[G₀W₀@r²SCAN, with the vacuum from r²SCAN] Mg4N4Ti (110) surface (space group Cmcm, #63): ionisation energy by G0W0 at the most stable face = 4.66 eV, electron affinity by G0W0 at the most stable face = 1.19 eV
[G₀W₀@r²SCAN, with the vacuum from r²SCAN] K2N2O5 (11-1) surface (space group P-1, #2) (remark: about 0.7 eV less on a face of like energy): ionisation energy by G0W0 at the most stable face = 8.04 eV, electron affinity by G0W0 = 0.78 eV
[band alignment in G0W0 (on r²SCAN's bands)] Lu2O2S (01-11) surface (space group P-3m1, #164): ionisation energy by G0W0 at the most stable face = 6.83 eV, electron affinity by G0W0 = 2.04 eV
[band alignment in G0W0 (on r²SCAN's bands)] AgF6P (100) surface (space group Fm-3m, #225) (remark: about 0.5 eV less on a face of like energy; the crystal distorts in a learned potential): ionisation energy by G0W0 at the most stable face = 10.50 eV, electron affinity by G0W0 at the most stable face = 2.32 eV
[band alignment in G0W0 (on r²SCAN's bands)] Ge2SeS (space group Pmc21), (001) surface (remark: from the mean of two unlike faces): ionisation energy by G0W0 at the most stable face = 5.58 eV, electron affinity by G0W0 = 3.85 eV [experiment: Ge2SeS (alloy, Pnma): ionisation energy = 5.6 eV (XPS)]
[band alignment in G0W0 (on r²SCAN's bands)] ordered Sc0.25Al0.75N (010) surface (space group Pm, #6): ionisation energy by G0W0 at the most stable face = 6.35 eV, electron affinity by G0W0 at the most stable face = 0.99 eV
[band alignment in G0W0 (on r²SCAN's bands)] Ca3O7Ti2 (100) surface (space group Cmc21, #36): ionisation energy by G0W0 at the most stable face = 5.60 eV, electron affinity by G0W0 = 1.13 eV
[band alignment in G0W0 (on r²SCAN's bands)] KC4ON3H2 (001) surface (space group P21/c, #14): ionisation energy by G0W0 at the most stable face = 6.60 eV, electron affinity by G0W0 at the most stable face = -0.44 eV
[band alignment in G0W0 (on r²SCAN's bands)] BaKO4P (101) surface (space group Pnma, #62) (remark: about 1.2 eV less on a face of like energy): ionisation energy by G0W0 at the most stable face = 7.79 eV, electron affinity by G0W0 = -0.58 eV
[band alignment in G0W0 (on r²SCAN's bands)] MgHfO3 (space group R-3), (0001) surface (remark: about 1.4 eV more on a face of like energy): ionisation energy by G0W0 at the most stable face = 7.42 eV, electron affinity by G0W0 at the most stable face = -0.20 eV
[band alignment in G0W0 (on r²SCAN's bands)] Sr3(BO3)2 (space group R-3c), (0001) surface: ionisation energy by G0W0 at the most stable face = 6.87 eV, electron affinity by G0W0 = -0.64 eV
[band alignment in G0W0 (on r²SCAN's bands)] INaO6Sr2 (111) surface (space group P21/c, #14) (remark: a learned potential puts a cut that couldn't be used 0.13 J/m² lower): ionisation energy by G0W0 at the most stable face = 8.29 eV, electron affinity by G0W0 at the most stable face = 2.51 eV
[band alignment in G0W0 (on r²SCAN's bands)] AlGaO3 (0001) surface (space group R32, #155) (remark: from the mean of two faces 0.3 eV apart): ionisation energy by G0W0 at the most stable face = 8.41 eV, electron affinity by G0W0 at the most stable face = 1.27 eV
[band alignment in G0W0 (on r²SCAN's bands)] chalcopyrite As2MgSi (110) surface (space group I-42d, #122): ionisation energy by G0W0 at the most stable face = 6.03 eV, electron affinity by G0W0 = 3.93 eV
[band alignment in G0W0 (on r²SCAN's bands)] chalcopyrite AgGaTe2 (110) surface: ionisation energy by G0W0 at the most stable face = 5.80 eV, electron affinity by G0W0 = 4.52 eV
[band alignment in G0W0 (on r²SCAN's bands)] BaO4Sn3 (10-10) surface (space group P-62c, #190): ionisation energy by G0W0 at the most stable face = 5.76 eV, electron affinity by G0W0 at the most stable face = 2.70 eV
[band alignment in G0W0 (on r²SCAN's bands)] MgZrO3 (space group R3c), (11-20) surface: ionisation energy by G0W0 at the most stable face = 8.75 eV
[band alignment in G0W0 (on r²SCAN's bands)] GeMg2O4 (001) surface (space group Imma, #74): ionisation energy by G0W0 at the most stable face = 8.99 eV, electron affinity by G0W0 at the most stable face = 2.60 eV
[band alignment in G0W0 (on r²SCAN's bands)] monoclinic Y2O3 (space group C2/m), (20-1) surface: ionisation energy by G0W0 at the most stable face = 7.79 eV, electron affinity by G0W0 = 1.52 eV [experiment: Y2O3 (Ia-3): electron affinity = 1.84 eV]
[band alignment in G0W0 (on r²SCAN's bands)] Y3Sn6N11 (space group P4bm), (100) surface (remark: the crystal distorts in a learned potential): ionisation energy by G0W0 at the most stable face = 5.89 eV, electron affinity by G0W0 = 3.83 eV
[band alignment in G0W0 (on r²SCAN's bands)] cubic pyrochlore Ge2O7Y2 (211) surface: ionisation energy by G0W0 at the most stable face = 8.24 eV, electron affinity by G0W0 = 2.30 eV
[band alignment in G0W0 (on r²SCAN's bands)] BaO3Sr2 (001) surface (space group Immm, #71): ionisation energy by G0W0 at the most stable face = 4.82 eV, electron affinity by G0W0 at the most stable face = 0.22 eV
[band alignment in G0W0 (on r²SCAN's bands)] anglesite (O4PbS), (001) face (remark: about 1.1 eV less on a face of like energy): ionisation energy by G0W0 at the most stable face = 9.25 eV, electron affinity by G0W0 at the most stable face = 2.49 eV
[band alignment in G0W0 (on r²SCAN's bands)] pyrite-type GeN2 (100) surface: ionisation energy by G0W0 at the most stable face = 6.54 eV, electron affinity by G0W0 = 2.48 eV
[band alignment in G0W0 (on r²SCAN's bands)] B3LaO10Sr4 (010) surface (space group Cm, #8) (remark: from the mean of two faces 0.4 eV apart; a learned potential puts a cut that couldn't be used 0.27 J/m² lower): ionisation energy by G0W0 at the most stable face = 7.10 eV, electron affinity by G0W0 at the most stable face = 0.31 eV
[band alignment in G0W0 (on r²SCAN's bands)] IKSe2Tl4 (001) surface (space group I4/mcm, #140): ionisation energy by G0W0 at the most stable face = 5.04 eV, electron affinity by G0W0 at the most stable face = 3.98 eV
[band alignment in G0W0 (on r²SCAN's bands)] normal spinel Ga2MgO4 (100) surface: ionisation energy by G0W0 at the most stable face = 8.33 eV, electron affinity by G0W0 = 2.29 eV
[band alignment in G0W0 (on r²SCAN's bands)] CaO3Si (100) surface (space group P21/c, #14): ionisation energy by G0W0 at the most stable face = 8.70 eV, electron affinity by G0W0 at the most stable face = 0.55 eV
[band alignment in G0W0 (on r²SCAN's bands)] LaO6Y3 (111) surface (space group Ia-3, #206): ionisation energy by G0W0 at the most stable face = 7.01 eV, electron affinity by G0W0 = 1.06 eV
[band alignment in G0W0 (on r²SCAN's bands)] IrSbSe4 (100) surface (space group C2/m, #12): ionisation energy by G0W0 at the most stable face = 6.05 eV, electron affinity by G0W0 = 5.06 eV
[band alignment in G0W0 (on r²SCAN's bands)] cubic AlSb (110) surface: ionisation energy by G0W0 at the most stable face = 5.70 eV [experiment: ionisation energy = 5.22 eV ((110) face)]
[band alignment in G0W0 (on r²SCAN's bands)] BaPRbS4 (101) surface (space group Pnma, #62): ionisation energy by G0W0 at the most stable face = 6.18 eV, electron affinity by G0W0 = 1.94 eV